{"formula": "monoclinic InTlNa2S4", "sg": "P2/m, monoclinic", "xc": "DFT-PBEsol", "computed largest energy gap near the Fermi level [eV]": 0.718, "computed HOMO-LUMO gap [eV]": 0.718}
{"formula": "monoclinic SnHfGe2O8", "sg": "C2/m, monoclinic", "case": "neutral O vacancy (next to 1 Ge, 1 Hf and 1 Sn), 36-atom cell", "xc": "DFT-HSE06", "computed largest energy gap near the Fermi level [eV]": 2.867, "computed HOMO-LUMO gap [eV]": 2.867}
{"formula": "BaPdI4O12", "sg": "P1", "case": "neutral O vacancy (site 4 of 12), 36-atom cell", "xc": "AM05", "computed largest energy gap near the Fermi level [eV]": 1.491, "computed HOMO-LUMO gap [eV]": 1.491, "measured": "undoped BaPdI4O12 (P1): band gap 1.97 eV (UV-vis diffuse reflectance)"}
{"formula": "tetragonal Cs2TeCl4Br2", "sg": "I4/mmm, tetragonal", "xc": "HISS", "computed largest energy gap near the Fermi level [eV]": 3.294, "computed HOMO-LUMO gap [eV]": 3.294}
{"formula": "polar orthorhombic ZrO2", "case": "Fe incorporated on the Zr sublattice, 1 in 8", "xc": "HISS", "computed largest energy gap near the Fermi level [eV]": 2.497, "computed HOMO-LUMO gap [eV]": 2.497, "net spin magnetic moment per cell [μ_B]": 4, "max. atomic spin moment ms [μ_B]": 3.463, "measured": "undoped ZrO2 (phase not stated): band gap 5.8 eV"}
{"formula": "defect chalcopyrite Ga2ZnSe4", "case": "Cd incorporated on the Zn sublattice, 1 in 5", "xc": "DFT-HSE06", "computed largest energy gap near the Fermi level [eV]": 2.460, "computed HOMO-LUMO gap [eV]": 2.460, "measured": "undoped Ga2ZnSe4 (defect chalcopyrite, I-4): band gap 2.2 eV (298 K, approximate)"}
{"formula": "cinnabar-phase CdTe", "xc": "r²SCAN+rVV10", "computed largest energy gap near the Fermi level [eV]": 0.634, "computed HOMO-LUMO gap [eV]": 0.634, "measured": "CdTe (zinc blende, F-43m): band gap 1.5 eV"}
{"formula": "AlCl3", "case": "Zn incorporated on the Al sublattice in a sheet, 1 in 8", "xc": "DFT-HSE06", "computed largest energy gap near the Fermi level [eV]": 6.308, "computed HOMO-LUMO gap [eV]": 0.163, "net spin magnetic moment per cell [μ_B]": 1, "max. atomic spin moment ms [μ_B]": 0.183}
{"formula": "orthorhombic ordered Ga0.6Al0.4N", "sg": "Imm2, orthorhombic", "xc": "DFT-r2SCAN", "computed largest energy gap near the Fermi level [eV]": 3.087, "computed HOMO-LUMO gap [eV]": 3.087, "measured": "Ga0.6Al0.4N (alloy, wurtzite, P63mc): band gap 4.22 eV (film, 295 K, optical transmission)"}
{"formula": "sillimanite (Al2SiO5)", "xc": "HISS", "computed largest energy gap near the Fermi level [eV]": 8.252, "computed HOMO-LUMO gap [eV]": 8.252, "measured": "band gap 9.1 eV (single crystal, XPS valence edge plus core-level electron energy loss onset)"}
{"formula": "monoclinic Al2In4P5As", "sg": "Cm, monoclinic", "xc": "r²SCAN+D3(BJ)-ATM", "computed largest energy gap near the Fermi level [eV]": 1.676, "computed HOMO-LUMO gap [eV]": 1.676}
{"formula": "triclinic MnAg2Cl5", "sg": "P1, triclinic", "case": "neutral antisite Mn on the Ag sublattice (4-fold site), 32-atom cell", "xc": "HSE03", "remark": "doubtful", "computed largest energy gap near the Fermi level [eV]": 1.261}
{"formula": "GaAlO3", "sg": "Cm", "case": "neutral Al vacancy (site 3 of 3), 30-atom cell", "xc": "DFT-HSE06", "computed largest energy gap near the Fermi level [eV]": 2.660, "computed HOMO-LUMO gap [eV]": 1.260, "net spin magnetic moment per cell [μ_B]": 3, "max. atomic spin moment ms [μ_B]": 0.714, "measured": "GaAlO3 (alloy, R-3c): band gap 6.45 eV (film, XPS energy-loss onset)"}
{"formula": "tetragonal TiBaO3", "sg": "P4mm, tetragonal", "case": "Y incorporated on the Ba sublattice, 1 in 8", "xc": "DFT-HSE06", "computed largest energy gap near the Fermi level [eV]": 3.444, "computed HOMO-LUMO gap [eV]": 0.000, "measured": "undoped TiBaO3 (tetragonal, P4mm): band gap 3.2 eV"}
{"formula": "orthorhombic GdSeO3Cl", "sg": "Pnma, orthorhombic", "xc": "DFT-HSE06", "computed largest energy gap near the Fermi level [eV]": 6.080, "computed HOMO-LUMO gap [eV]": 6.080, "max. atomic spin moment ms [μ_B]": 6.925}
{"formula": "rhombohedral PbCr2Tl2O8", "sg": "R-3m, rhombohedral", "case": "Sn incorporated on the Cr sublattice, 1 in 4", "xc": "DFT-PBEsol", "computed largest energy gap near the Fermi level [eV]": 1.072, "computed HOMO-LUMO gap [eV]": 1.072}
{"formula": "trigonal ordered Ge0.5625Si0.4375", "sg": "P3m1, trigonal", "case": "In incorporated on the Ge sublattice (site 6 of 9), 1 in 27", "xc": "DFT-HSE06", "computed largest energy gap near the Fermi level [eV]": 0.350, "computed HOMO-LUMO gap [eV]": 0.000}
{"formula": "petedunnite (ZnCaSi2O6)", "sg": "C2/c, monoclinic", "case": "In incorporated on the Si sublattice, 1 in 8", "xc": "DD-r²SCANH", "remark": "doubtful", "computed largest energy gap near the Fermi level [eV]": 4.349}
{"formula": "antifluorite Mg2Ge", "sg": "Fm-3m", "case": "Ti substituting for Mg, 1 in 32", "xc": "DFT-HSE06", "remark": "doubtful", "computed largest energy gap near the Fermi level [eV]": 0.208, "measured": "undoped Mg2Ge (Fm-3m): band gap 0.55 eV (polycrystal, thermal gap, extrapolated to 0 K)"}
{"formula": "Pb2PdCl6", "sg": "P21/c", "case": "Br substituting for Cl (site 3 of 3), 4.17% Br", "xc": "DFT-HSE06", "computed largest energy gap near the Fermi level [eV]": 2.973, "computed HOMO-LUMO gap [eV]": 2.973}
{"formula": "Ga2Al4N3P3", "sg": "Cm", "xc": "DFT-HSE06", "computed largest energy gap near the Fermi level [eV]": 1.068, "computed HOMO-LUMO gap [eV]": 1.068}
{"formula": "triclinic CaSi2O5", "case": "vanadium incorporated on the Si sublattice (site 5 of 5), 1 in 8", "xc": "DFT-HSE06", "computed largest energy gap near the Fermi level [eV]": 3.107, "computed HOMO-LUMO gap [eV]": 3.107, "net spin magnetic moment per cell [μ_B]": 1, "max. atomic spin moment ms [μ_B]": 0.777}
{"formula": "triclinic MgP2H10O10", "sg": "P-1, triclinic", "case": "N incorporated on the P sublattice, 1 in 4", "xc": "r²SCAN+rVV10", "computed largest energy gap near the Fermi level [eV]": 5.819, "computed HOMO-LUMO gap [eV]": 5.819}
{"formula": "hexagonal Tl3BO3", "sg": "P63/m, hexagonal", "case": "Zn incorporated on the B sublattice, 1 in 4", "xc": "DFT-HSE06", "computed largest energy gap near the Fermi level [eV]": 1.292, "computed HOMO-LUMO gap [eV]": 0.000}